r²SCAN run on cubic Tm₂Ti₂O₇ (Fd3̄m) (remark: 4f levels left out) finished: calculated smallest direct gap = 3.21 eV, calculated fundamental gap including spin–orbit effects = 3.19 eV
HSEsol run on cubic ZnSc₂O₄ (Fd3̄m) finished: calculated smallest direct gap = 4.88 eV, density = 4.48 g/cc, energy above the convex hull of competing phases = 40 meV/atom
HSE run on monoclinic CsAsTe₂ (C2/c) finished: calculated smallest direct gap = 1.18 eV
HSE run on monoclinic Nb₂P₄O₁₅ (P2₁) finished: calculated smallest direct gap = 5.34 eV
HSE run on GaSiO3 (C2/c) finished: calculated smallest direct gap = 4.27 eV
HSE run on tetragonal SnGe₂Si (I4̄2d) finished: calculated smallest direct gap = 1.05 eV, calculated fundamental gap including spin–orbit effects = 0.87 eV
HSE run on Sr2PbO4-type Cd₂SnO₄ finished: calculated smallest direct gap = 2.14 eV, calculated fundamental gap including spin–orbit effects = 2.09 eV
HSE run on monoclinic NaLaMgTeO₆ (P2₁/m) finished: calculated smallest direct gap = 4.87 eV, calculated fundamental gap including spin–orbit effects = 4.85 eV
HSE run on cubic Cu₄ZrTe₄ (P4̄3m) finished: calculated smallest direct gap = 2.27 eV, calculated fundamental gap including spin–orbit effects = 1.92 eV
HSE run on tetragonal Na₂BaTa₂O₇ (I4/mmm) finished: calculated smallest direct gap = 3.92 eV
HSE run on HgCdSeS (R3m) finished: calculated smallest direct gap = 0.69 eV, calculated fundamental gap including spin–orbit effects = 0.58 eV
HSE run on NiSnF4 (C2/c) finished: calculated smallest direct gap = 4.31 eV, density = 5.18 g/cc, energy above the convex hull of competing phases = 39 meV/atom
HSE run on triclinic BaCaNdBiO₆ (P1̄) (remark: 4f levels left out) finished: calculated smallest direct gap = 3.72 eV, calculated fundamental gap including spin–orbit effects = 3.49 eV
HSE run on chalcopyrite ZnSiAs2 (I-42d) finished: calculated smallest direct gap = 1.75 eV, calculated fundamental gap including spin–orbit effects = 1.68 eV [experiment: smallest direct gap 2.13 eV (chalcopyrite, 300 K, A transition, pseudodirect material), band gap 1.7 eV (chalcopyrite, 300 K, direct)]
HSE run on Zn2GeSiN4 (Pmn21) finished: calculated smallest direct gap = 3.51 eV
HSE run on monoclinic CaV₃O₈ (C2/m) finished: calculated smallest direct gap = 2.65 eV, density = 3.31 g/cc, energy above the convex hull of competing phases = 18 meV/atom
HSE run on tetragonal Na₄HfSe₄ (P4₂/nmc) finished: calculated smallest direct gap = 3.22 eV
HSE run on defect chalcopyrite HgGa₂Se₄ finished: calculated smallest direct gap = 1.86 eV, calculated fundamental gap including spin–orbit effects = 1.71 eV [experiment: smallest direct gap 1.95 eV (thiogallate, 300 K, optical), band gap 1.95 eV (defect chalcopyrite, 298 K)]
HSE06+D3 run on InGaTe3 (Cc) finished: calculated smallest direct gap = 1.45 eV, calculated fundamental gap including spin–orbit effects = 1.09 eV, density = 5.93 g/cc, energy above the convex hull of competing phases = 3 meV/atom
HSE run on hexagonal Bi₂Ge₃O₉ (P6₃/m) finished: calculated smallest direct gap = 4.53 eV
HSE run on monoclinic KAlTe₂ (C2/c) finished: calculated smallest direct gap = 2.85 eV, calculated fundamental gap including spin–orbit effects = 2.77 eV
HSE run on triclinic In₈Tc(PF₆)₇F₆ (P1) finished: calculated smallest direct gap = 2.06 eV
HSE run on monoclinic SnGeS₃ (P2₁/c) finished: calculated smallest direct gap = 2.34 eV [experiment: band gap 2.23 eV]
HSE run on WSiO5 (Pnma) finished: calculated smallest direct gap = 3.31 eV, calculated fundamental gap including spin–orbit effects = 3.23 eV